LDA gives NbRhIr2 (space group P4/mmm) a volume of 14 Å³/atom.
Stillinger-Weber (force field) predicts that Cd2Hg3S3Se2 (space group Imm2) (+2.4% biaxial strain in the (001) plane, other dimensions held) has an energy relative to the unstrained cell of 12.19 meV/atom and a mean in-plane stress, positive in tension of 2.974 GPa.
PET-OMat-S (machine-learned potential) gives RhPt₅ (space group C2/m, monoclinic) a volume of 15 Å³/atom.
PBEsol gives Cu₂ZnGeSe₄ (space group I4̄, tetragonal) a volume of 21 Å³/atom. Measurements on Cu2ZnGeSe4 (I-42m) find a volume of 21.73 Å³/atom (diffraction).
HSE06 gives Cd₄Zn₃S₆Se (space group R3m, rhombohedral) (-1% biaxial strain parallel to (0001)) a volume of 23 Å³/atom.
SevenNet-l3i5 (machine-learned potential) predicts that Ti₄Cr (space group I4/m, tetragonal) (in the unit cell of V₄Cr) (remark: without LO-TO splitting) has a top optical phonon of 287 cm-1.
rVV10 gives W₂SeS₂Te (space group Cm, monoclinic) a computed band gap of 0.5 eV.
SevenNet-0 (machine-learned potential) predicts that Ba₂FeAuN (space group P4/mmm, tetragonal) has a volume of 25 Å³/atom.
rigid-ion Morse (force field) gives BaSrZr₂O₆ (space group I4̄2m, tetragonal) a volume of 15 Å³/atom.
rVV10 gives Li₂HfCl₆ (space group R3̄, rhombohedral) (under uniaxial strain of -2% in the [112̄0] direction) (remark: without LO-TO splitting) a top optical phonon of 322 cm-1.
r2SCAN gives TiAg₂ (space group P4/nmm, tetragonal) an energy of formation of 0.0 eV/atom.
HSE06 predicts that BaLaTeS (space group C2/m, monoclinic) has a computed band gap of 0.0 eV.